First-principles data

Pb2CdZnBr8 (space group I-4) by r2SCAN+rVV10 -> B<sub>0</sub> 36 GPa
RbYHf<sub>2</sub>O<sub>6</sub> (space group P2<sub>1</sub>/m) by r2SCAN+rVV10 -> B<sub>0</sub> 182 GPa
palladium diselenide (PdSe<sub>2</sub>) (space group Pa-3) by r²SCAN -> B<sub>0</sub> 91 GPa
Ca<sub>2</sub>LaMg<sub>2</sub>Si<sub>2</sub>O<sub>8</sub>(AsO<sub>4</sub>) (space group I4<sub>1</sub>/acd) by r²SCAN -> B<sub>0</sub> 135 GPa
ReO<sub>2</sub>(AsO<sub>4</sub>) (space group P-1) by r2SCAN+rVV10 -> B<sub>0</sub> 35 GPa
Sr<sub>7</sub>H<sub>12</sub>Br<sub>2</sub> (space group P-6) by r²SCAN -> B<sub>0</sub> 39 GPa
Ca<sub>4</sub>Sc<sub>3</sub>Ir<sub>2</sub>O<sub>4</sub> (space group I4/mmm) by r²SCAN -> B<sub>0</sub> 124 GPa
HfAl2Si (space group I4/mmm) by r²SCAN -> B<sub>0</sub> 123 GPa
AuScSe<sub>2</sub> (space group R-3m) by r2SCAN+rVV10 -> B<sub>0</sub> 61 GPa
Mg3Pt6HgGa2 (space group I4/mmm) by r²SCAN -> B<sub>0</sub> 160 GPa
Ac<sub>16</sub>Ga<sub>8</sub>AsN<sub>23</sub> (space group P2) by r2SCAN+rVV10 -> B<sub>0</sub> 116 GPa
Zr<sub>16</sub>Au<sub>17</sub>In<sub>15</sub> (space group I-43m) by r²SCAN -> B<sub>0</sub> 119 GPa
Ba<sub>3</sub>FeW<sub>2</sub>O<sub>12</sub> (space group C2/c) by r2SCAN+U -> B<sub>0</sub> 64 GPa
Ni<sub>8</sub>Cu<sub>3</sub>Ga<sub>4</sub>Ge<sub>2</sub>Si<sub>2</sub> (space group Amm2) by r²SCAN -> B<sub>0</sub> 160 GPa
ordered Hg<sub>0.5</sub>Cd<sub>0.5</sub>P<sub>2</sub> (space group Pc) by r2SCAN+rVV10 -> B<sub>0</sub> 66 GPa
KHgF3 (space group Pm-3m) by r²SCAN -> B<sub>0</sub> 60 GPa
Rh<sub>5</sub>Cd<sub>2</sub>SiB<sub>2</sub> (space group Pmmm) by r²SCAN -> B<sub>0</sub> 186 GPa
Y<sub>7</sub>Bi<sub>3</sub>O<sub>10</sub>Cl<sub>10</sub> (space group Pm) by r²SCAN -> B<sub>0</sub> 44 GPa
TiHg (space group P4/nmm) by r²SCAN -> B<sub>0</sub> 94 GPa
WCoP (space group P-62m) by r²SCAN -> B<sub>0</sub> 286 GPa
silicon nitride (Si<sub>3</sub>N<sub>4</sub>) (space group C2/m) by r²SCAN -> B<sub>0</sub> 127 GPa; vs measured: Si3N4 (P63/m): bulk modulus = 259 GPa (single crystal, from elastic constants measured by Brillouin scattering)
chalcopyrite LiInSe2 (space group I-42d) by r²SCAN -> B<sub>0</sub> 34 GPa
epsilon-bismuth(III) oxide by r²SCAN -> B<sub>0</sub> 28 GPa; vs measured: Bi2O3 (alpha, monoclinic, P21/c): bulk modulus = 85.4 GPa (powder, 300 K, high-pressure synchrotron XRD)
KCuHfSe3 (space group P21/m) by r²SCAN -> B<sub>0</sub> 33 GPa
Sr<sub>6</sub>Cd<sub>2</sub>As<sub>2</sub>S<sub>5</sub> (space group R-3m) by r²SCAN -> B<sub>0</sub> 52 GPa
RbSc2Hf5N8 (space group R-3m) by r²SCAN -> B<sub>0</sub> 194 GPa
KZr<sub>2</sub>N<sub>3</sub> (space group I4/mmm) by r²SCAN -> B<sub>0</sub> 152 GPa
Ac<sub>2</sub>MgHfTe<sub>6</sub> (space group P2<sub>1</sub>/c) by r2SCAN+rVV10 -> B<sub>0</sub> 53 GPa
NiPd<sub>4</sub>Cu (space group P-3m1) by r²SCAN -> B<sub>0</sub> 179 GPa
Rh4Sb3Te5 (space group R3) by r²SCAN -> B<sub>0</sub> 109 GPa
Lu<sub>2</sub>TiTa<sub>2</sub>Si<sub>4</sub> (space group P4<sub>1</sub>) by r²SCAN -> B<sub>0</sub> 150 GPa
Sc<sub>6</sub>MoO<sub>12</sub> (space group R-3) by r²SCAN -> B<sub>0</sub> 179 GPa